Computed values

r²SCAN run on CdAlF₆ (space group R3̄, #148) finished: formation energy per atom = -2.74 eV per atom
r²SCAN run on Nb5Fe (space group P4/mmm) finished: D(E) averaged from about 0.4 eV below to about 0.4 eV above EF = 1.001 states/eV per atom, spin polarization near EF = 7.13 %, largest atomic spin magnetic moment = 2.054 μ_B
PET-OMat-S (machine-learned potential) run on BaLi₃ (space group Pmmm, #47) finished: bulk modulus = 11 GPa
DFT-LDA run on ZnCN₂ (space group R3̄m, #166) finished: volume = 10.2 Å³/atom [lab value: ZnCN2 (I-42d): volume = 13.16 Å³/atom (293 K, diffraction)]
HSE run on MnZrF6 (space group R-3) finished: largest atomic spin magnetic moment = 4.662 μ_B
WC+SOC run on HfNb2Au (space group P4/mmm) (remark: doubtful) finished: mean Fermi speed = 2.862 10⁵ m/s
GGA-PBEsol run on NaCaP (space group P6̄2m, #189) (remark: without LO-TO splitting) finished: highest Γ-point phonon frequency = 292 cm⁻¹
r2SCAN+rVV10 run on Ni₃PdAg (space group C2/c, #15) finished: formation energy per atom = 0.17 eV per atom
PET-OMat-S (machine-learned potential) run on AgCd₂InS₄ (space group I4̄2m, #121), -4.5% (001) biaxial strain, out-of-plane dimension fixed (remark: without LO-TO splitting) finished: highest Γ-point phonon frequency = 333 cm⁻¹
HSE run on Ti₂Se (space group P6₃/mmc, #194), constrained to the Zr₂Se lattice finished: D(E) averaged from about 0.2 eV below to about 0.2 eV above EF = 0.636 states/eV per atom
LDA (VWN)+SOC run on MgZrAuZn (space group F-43m) finished: D(E) averaged from about 0.2 eV below to about 0.2 eV above EF = 0.411 states/eV per atom, mean Fermi speed = 5.595 10⁵ m/s
HSE run on La₃Tl₃S₃TeSe₂ (space group Cm, #8) finished: theoretical bandgap = 2.41 eV